PbZnSe2 [P3m1] by DFT-PBEsol => volume 23 Å³ per atom
molybdenum disulfide (MoS2), ultrathin sheet, +3% uniaxial strain along the shortest lattice vector by DFT-r2SCAN (remark: without LO-TO splitting) => top optical phonon 464 cm⁻¹
low cristobalite (silica), uniaxially strained by -1.5% along [001], zero transverse strain by DFT-PBE => static permittivity 4 [expt.: unstrained SiO2 (cristobalite, P41212): static permittivity 3.81 (ceramic, microwave frequency)]
Fe2PCl, ultrathin sheet, -0.5% uniaxial strain along the shortest lattice vector by PET-OMat-S (machine-learned potential) => energy relative to the unstrained cell 0.064 meV/atom, uniaxial stress, positive in tension -0.102 N/m
trigonal cobalt chloride (CoCl2) [P-3m1], using the CoBr2 cell parameters by r2SCAN+rVV10 => lowest optical phonon at the zone centre (negative if imaginary) 153.0 cm⁻¹
rhombohedral B2NP [R3m] by GW (G0W0@PBE) => calculated band gap 1.2 eV
monoclinic HfTaN [Pm] by DFT-PBEsol => density of states within about 0.4 eV of the Fermi level 0.370 states/eV per atom
WMoGe2Si2 [Amm2], +1% biaxial strain in the (001) plane by DFT-r2SCAN => longest distance from Ge to its first shell of neighbours 2.713 Å, strain normal to the (001) plane -0.368 %
SnO2 [I4/m], +1.6% uniaxial strain along [001] by rigid-ion Morse (force field) => volume 15 Å³ per atom [expt.: unstrained SnO2 (P42/mnm): volume 11.92 Å³/atom (diffraction)]
monoclinic LuTaS2Se2 [Pm] by PBE+D3(BJ) => energy of formation -1.3 eV per atom
orthorhombic Zr4CN3 [Cmmm], (001) plane strained biaxially by +0.75% by DFT-PBEsol => density of states within about 0.2 eV of the Fermi level 0.288 states/eV per atom
thorutite (thorium titanate) by LAK (remark: doubtful) => mean electron mass 2.04 electron masses